Calculated properties

Task: estimate the r2SCAN result for MgB (R-3m).
Answer: plasma energy (a) 6.2 eV and plasma energy (c) 4.9 eV

Q: What does PBEsol give for barium niobium oxide (Ba₄Nb₁₄O₂₃) (Cmmm)?
A: The plasma energy is 2.2 eV, the root mean square Fermi speed is 0.37 ×10⁶ m/s, the coupling weighted logarithmic mean phonon energy is 26 meV, the coupling weighted root mean square phonon energy is 34 meV, the lambda times mean square phonon energy is 390 meV² and the phonon energy below which half of lambda lies is 27 meV.

Q: What does PBEsol with spin–orbit coupling give for intermetallic Mg₄AuIn₂ (I4/mmm)?
A: The plasma energy is 6.6 eV, the root mean square Fermi speed is 1.06 ×10⁶ m/s, the coupling weighted logarithmic mean phonon energy is 11 meV, the coupling weighted root mean square phonon energy is 16 meV, the lambda times mean square phonon energy is 88 meV² and the phonon energy below which half of lambda lies is 10 meV.

Q: What does r2SCAN give for Mg14ZnIn (P4/mmm)?
A: The plasma energy is 7.3 eV, the root mean square Fermi speed is 1.06 ×10⁶ m/s, the states of both spins at Fermi level is 0.39 per eV per atom, the electron phonon coupling lambda is 0.33, the transport electron phonon coupling is 0.30 and the phonon energy below which half of the transport coupling lies is 16 meV.

Q: What does r2SCAN give for intermetallic VGaAl₂ (I4/mmm)?
A: The plasma energy (a) is 1.7 eV and the plasma energy (c) is 1.2 eV.

Task: estimate the r2SCAN result for Ba2IrCu (R3m).
Answer: plasma energy (a) 1.8 eV and plasma energy (c) 2.6 eV

Task: estimate the r2SCAN result for Zr2Pd3Cu (P4mm).
Answer: plasma energy 4.0 eV, root mean square Fermi speed 0.59 ×10⁶ m/s, states of both spins at Fermi level 0.30 per eV per atom, electron phonon coupling lambda 0.17, transport electron phonon coupling 0.16 and phonon energy below which half of the transport coupling lies 14 meV

Task: estimate the r2SCAN result for Ni2AlSi (P63/mmc).
Answer: plasma energy 5.9 eV, root mean square Fermi speed 0.78 ×10⁶ m/s, states of both spins at Fermi level 0.26 per eV per atom, electron phonon coupling lambda 0.18, transport electron phonon coupling 0.18 and phonon energy below which half of the transport coupling lies 25 meV

In the lab, LaSe (Fm-3m) shows an electron–phonon coupling constant of 0.42 (by McMillan's formula, quoted in Table S2 with specific-heat data).
Task: estimate the r2SCAN result for rock-salt LaSe (Fm-3m).
Answer: plasma energy 5.5 eV, root mean square Fermi speed 0.69 ×10⁶ m/s, states of both spins at Fermi level 0.69 per eV per atom, electron phonon coupling lambda 0.46, transport electron phonon coupling 0.58 and phonon energy below which half of the transport coupling lies 10 meV

Task: estimate the r2SCAN result for intermetallic HfPtAl (P-62m).
Answer: plasma energy 3.5 eV, root mean square Fermi speed 0.34 ×10⁶ m/s, states of both spins at Fermi level 0.74 per eV per atom, electron phonon coupling lambda 0.73, transport electron phonon coupling 0.71 and phonon energy below which half of the transport coupling lies 12 meV

Q: What does r2SCAN give for intermetallic Cu₄Al (P2₁3)?
A: The plasma energy is 3.9 eV, the root mean square Fermi speed is 0.54 ×10⁶ m/s, the states of both spins at Fermi level is 0.25 per eV per atom, the electron phonon coupling lambda is 0.22, the transport electron phonon coupling is 0.23 and the phonon energy below which half of the transport coupling lies is 15 meV.

Q: What does r2SCAN give for AlHf₄C₂S (P-6m2)?
A: The plasma energy is 3.2 eV, the root mean square Fermi speed is 0.57 ×10⁶ m/s, the coupling weighted logarithmic mean phonon energy is 22 meV, the coupling weighted root mean square phonon energy is 32 meV, the lambda times mean square phonon energy is 180 meV² and the phonon energy below which half of lambda lies is 20 meV.

Q: What does PBEsol with spin–orbit coupling give for intermetallic Ta₂Nb₃Mo₂ (R-3m)?
A: The plasma energy (a) is 6.5 eV and the plasma energy (c) is 6.1 eV.

Task: estimate the r2SCAN result for copper silicide (Cu₃Si) (Imm2).
Answer: plasma energy (a) 7.6 eV, plasma energy (b) 7.2 eV and plasma energy (c) 7.1 eV

Task: estimate the PBEsol with spin–orbit coupling result for scandium palladium antimonide (ScPd₆Sb) (P4/mmm).
Answer: plasma energy 3.0 eV, root mean square Fermi speed 0.45 ×10⁶ m/s, coupling weighted logarithmic mean phonon energy 11 meV, coupling weighted root mean square phonon energy 14 meV, lambda times mean square phonon energy 42 meV² and phonon energy below which half of lambda lies 12 meV

Task: estimate the r2SCAN result for intermetallic BaPt₅ (P6/mmm).
Answer: plasma energy 4.4 eV, root mean square Fermi speed 0.53 ×10⁶ m/s, coupling weighted logarithmic mean phonon energy 11 meV, coupling weighted root mean square phonon energy 12 meV, lambda times mean square phonon energy 46 meV² and phonon energy below which half of lambda lies 10 meV

Task: estimate the r2SCAN result for Hf (P63/mmc).
Answer: plasma energy 4.4 eV, root mean square Fermi speed 0.41 ×10⁶ m/s, coupling weighted logarithmic mean phonon energy 10 meV, coupling weighted root mean square phonon energy 11 meV, lambda times mean square phonon energy 100 meV² and phonon energy below which half of lambda lies 12 meV

Q: What does PBEsol with spin–orbit coupling give for intermetallic HfSn₂ (P6₂22)?
A: The plasma energy (a) is 4.6 eV and the plasma energy (c) is 4.2 eV.

Task: estimate the PBEsol with spin–orbit coupling result for intermetallic MgPdAu₂ (P4/mmm).
Answer: plasma energy (a) 5.1 eV and plasma energy (c) 3.8 eV

Task: estimate the r2SCAN result for barium zinc silicide (Ba₃Zn₂Si₄) (C2/m).
Answer: plasma energy 2.0 eV, root mean square Fermi speed 0.39 ×10⁶ m/s, states of both spins at Fermi level 0.25 per eV per atom, electron phonon coupling lambda 0.28, transport electron phonon coupling 0.30 and phonon energy below which half of the transport coupling lies 17 meV

Task: estimate the PBEsol with spin–orbit coupling result for calcium platinum zinc silicide (Ca₂Pt₃ZnSi₄) (P-4m2).
Answer: plasma energy 4.9 eV, root mean square Fermi speed 0.63 ×10⁶ m/s, states of both spins at Fermi level 0.39 per eV per atom, electron phonon coupling lambda 0.53, transport electron phonon coupling 0.55 and phonon energy below which half of the transport coupling lies 10 meV

Q: What does r2SCAN give for ordered NiGe₀.₅Si₀.₅ (P2₁/m)?
A: The plasma energy is 5.3 eV, the root mean square Fermi speed is 0.71 ×10⁶ m/s, the states of both spins at Fermi level is 0.27 per eV per atom, the electron phonon coupling lambda is 0.23, the transport electron phonon coupling is 0.27 and the phonon energy below which half of the transport coupling lies is 19 meV.

Task: estimate the r2SCAN result for calcium indium oxide (CaIn₅O₈) (F-43m).
Answer: plasma energy 2.7 eV, root mean square Fermi speed 0.64 ×10⁶ m/s, states of both spins at Fermi level 0.09 per eV per atom, electron phonon coupling lambda 0.97, transport electron phonon coupling 1.04 and phonon energy below which half of the transport coupling lies 24 meV

Q: What does r2SCAN give for intermetallic CuBe (Pm-3m)?
A: The plasma energy is 9.7 eV, the root mean square Fermi speed is 1.22 ×10⁶ m/s, the coupling weighted logarithmic mean phonon energy is 29 meV, the coupling weighted root mean square phonon energy is 39 meV, the lambda times mean square phonon energy is 500 meV² and the phonon energy below which half of lambda lies is 22 meV.

Task: estimate the r2SCAN result for C36 Zn₂Nb.
Answer: plasma energy 2.5 eV, root mean square Fermi speed 0.36 ×10⁶ m/s, states of both spins at Fermi level 0.26 per eV per atom, electron phonon coupling lambda 0.20, transport electron phonon coupling 0.20 and phonon energy below which half of the transport coupling lies 21 meV

Task: estimate the r2SCAN result for intermetallic La₇Ni₃ (P6₃mc).
Answer: plasma energy 1.8 eV, root mean square Fermi speed 0.20 ×10⁶ m/s, states of both spins at Fermi level 0.90 per eV per atom, electron phonon coupling lambda 1.17, transport electron phonon coupling 1.15 and phonon energy below which half of the transport coupling lies 6.8 meV

Q: What does r2SCAN give for MgZn2-type Mg₂Yb?
A: The plasma energy (a) is 3.7 eV and the plasma energy (c) is 3.6 eV.

Q: What does r2SCAN give for CaF2-type Ga₂Pt?
A: The plasma energy is 8.5 eV, the root mean square Fermi speed is 1.16 ×10⁶ m/s, the states of both spins at Fermi level is 0.36 per eV per atom, the electron phonon coupling lambda is 0.69, the transport electron phonon coupling is 0.66 and the phonon energy below which half of the transport coupling lies is 7.5 meV.

Task: estimate the r2SCAN result for hafnium copper phosphide (HfCu₂P₂) (P-3m1).
Answer: plasma energy 2.6 eV, root mean square Fermi speed 0.63 ×10⁶ m/s, coupling weighted logarithmic mean phonon energy 19 meV, coupling weighted root mean square phonon energy 25 meV, lambda times mean square phonon energy 84 meV² and phonon energy below which half of lambda lies 15 meV

Q: What does r2SCAN give for zeta′-SnAu₅?
A: The plasma energy (a) is 6.9 eV and the plasma energy (c) is 6.0 eV.

Q: What does r2SCAN give for lanthanum gold silicide (LaAu₂Si₂) (I4/mmm)?
A: The plasma energy is 4.9 eV, the root mean square Fermi speed is 0.83 ×10⁶ m/s, the coupling weighted logarithmic mean phonon energy is 12 meV, the coupling weighted root mean square phonon energy is 20 meV, the lambda times mean square phonon energy is 140 meV² and the phonon energy below which half of lambda lies is 9.0 meV.

Task: estimate the r2SCAN result for CrB-type NiHf.
Answer: plasma energy (a) 4.3 eV, plasma energy (b) 3.8 eV and plasma energy (c) 3.5 eV